Simulation summary

Task: estimate the GGA-PBEsol result for Rb2AgPO4 [P21/m] (at 3 GPa).
Answer: lattice parameter along the a axis 5.641 angstrom, lattice constant b 5.649 angstrom, unit-cell parameter c 7.756 angstrom, crystal density 5.025 g/cm^3, mean nearest-neighbour (NN) spacing 1.940 angstrom and shortest P nearest-neighbour distance 1.545 angstrom

Q: What does GGA-PBEsol give for hcp elemental magnesium [No. 194]?
A: The cell volume per atom is 22.5 Å3/atom.
In the lab, it shows a volume of 23.24 Å³/atom (diffraction).

Q: What does GGA-PBE give for K$_2$ZrMoO$_6$ [No. 123] (pressurized to 6 GPa)?
A: The lattice parameter along the a axis is 4.023 angstrom, the unit-cell parameter c is 8.093 angstrom, the crystal density is 4.581 g/cm^3 and the mean nearest-neighbour (NN) spacing is 2.130 angstrom.

Q: What does GFN1-xTB (tight binding) give for SiGe [No. 187] ((10$\bar{1}$0) plane strained biaxially by -1.5%)?
A: The lowest q = 0 optical phonon frequency ν$_{opt}$ (minus sign if imaginary) is 58.02 cm^-1.

Q: What does r²SCAN give for VWSi$_4$ [No. 12] (under uniaxial strain of +3% in the [010] direction, other dimensions fixed)?
A: The mean nearest-neighbour (NN) spacing is 2.575 angstrom, the shortest W nearest-neighbour distance is 2.619 angstrom and the maximum first-shell bond length around tungsten is 2.637 angstrom.

Task: estimate the GGA-PBEsol result for IrNiSi [No. 38].
Answer: formation energy -0.49 eV per atom

Task: estimate the PBE+U result for Ba$_2$Mn$_3$Pd$_7$O$_{14}$ [No. 12].
Answer: magnetization M 0.19 μB per atom

Task: estimate the rev-vdW-DF2 result for Sn$_2$Si$_4$C$_3$Ge$_3$ [No. 156].
Answer: electronic DOS in a window of about ±0.4 eV centered on the Fermi energy 0.195 states/eV per atom

Q: What does GW (G0W0@LDA) give for InGaP$_2$ [No. 156] ((0001) biaxial strain, ε$_∥$ = +1.6%, ε$_⊥$ = 0)?
A: The calculated direct band gap is 0.842 eV.
As measured, unstrained InGaP2 (alloy, F-43m) has a band gap of 1.9 eV (295 K).

Task: estimate the GGA-PBEsol result for Ti$_2$Sn$_3$O$_{10}$ [No. 136] (remark: doubtful: it includes the strain energy of another functional's geometry).
Answer: formation energy -2.31 eV per atom

Task: estimate the vdW-DF-C09 result for LaGaAs$_2$ [No. 156] (pressurized to 4 GPa).
Answer: cell volume per atom 27.9 Å3/atom

Task: estimate the SevenNet-0 (machine-learned potential) result for pyrite-type TiO2 [Pa-3].
Answer: bulk modulus B 233 GPa
Experiment gives TiO2 (rutile, P42/mnm) a bulk modulus of 215 GPa.

Task: estimate the WC result for Pd2NiSn [Pmmn].
Answer: electronic DOS in a window of about ±0.2 eV centered on the Fermi energy 0.499 states/eV per atom

Q: What does GGA-PBEsol give for a nanosheet of TiSTe (biaxial in-plane strain ε = +3%)?
A: The mean nearest-neighbour (NN) spacing is 2.528 angstrom, the separation of the outermost nuclei along the surface normal is 3.015 angstrom, the shortest Te nearest-neighbour distance is 2.798 angstrom and the maximum first-shell bond length around tellurium is 2.798 angstrom.

Task: estimate the LDA+U result for YBaCuCrO$_5$ [No. 99].
Answer: electronic DOS in a window of about ±0.2 eV centered on the Fermi energy 0.161 states/eV per atom, near-E$_F$ spin polarization 31.95 % and maximum site-projected spin moment 2.755 μ_B

Task: estimate the LDA result for InGaO2 [R3m] (remark: doubtful: it includes the strain energy of another functional's geometry).
Answer: formation energy -1.48 eV per atom

Q: What does revPBE give for ZrV$_3$Si$_2$Ge$_2$ [No. 6] (with the lattice vectors of ZrTi$_3$Si$_2$Ge$_2$)?
A: The magnetization M is 0.31 μB per atom.

Task: estimate the GGA-PBE result for W$_2$MoReS$_8$ [No. 187] (remark: doubtful: it includes the strain energy of another functional's geometry).
Answer: formation energy -0.71 eV per atom

Task: estimate the WC result for magnesium monoxide (MgO).
Answer: Hill-averaged shear modulus G$_H$ 124.7 GPa, polycrystalline Young's modulus (Hill) 290.8 GPa, ν$_{VRH}$ 0.166, isotropic aggregate V$_P$ 9.414 km s⁻¹, isotropic aggregate V$_S$ 5.958 km s⁻¹ and θ$_D$^el 920.5 K
In the lab, MgO (Fm-3m) shows a shear modulus of 132 GPa (periclase, 298 K, polycrystalline average), a Young's modulus of 303.4 GPa (ceramic), a Poisson's ratio of 0.18 (298 K), a longitudinal speed of sound of 9.692 km/s, a transverse speed of sound of 6.049 km/s (rock salt, 300 K, Hill average from single-crystal constants, ultrasonic pulse) and a Debye temperature of 946 K (limit as T approaches 0 K).

Q: What does MACE-MPA-0 (machine-learned potential) give for ScTaAg$_2$Ga$_2$ [No. 26] (remark: without LO-TO splitting)?
A: The highest optical phonon frequency at Γ is 222 cm^-1.

Q: What does rSCAN give for GaAlAsSb [No. 156] ((0001) plane strained biaxially by -1.5%)?
A: The elastic strain energy is 5.534 meV atom⁻¹ and the average in-plane normal stress (+ tensile, − compressive) is -2.220 GPa.

Q: What does GGA-PBEsol give for ScGaB$_2$N$_4$ [No. 38] (-0.5% [010] uniaxial strain)?
A: The maximum first-shell bond length around boron is 1.697 angstrom and the avg. transverse strain ε$_T$ is 0.098 %.

Task: estimate the MACE-MPA-0+D3(BJ) (machine-learned potential) result for TaNbSe5 [P1].
Answer: formation energy -0.44 eV per atom

Task: estimate the r²SCAN+D3(BJ) result for AuSbS2 [P4mm] (-1.2% uniaxial strain along [110]).
Answer: electronic DOS in a window of about ±0.2 eV centered on the Fermi energy 0.221 states/eV per atom and avg. Fermi velocity v$_F$ 10.82 10⁵ m/s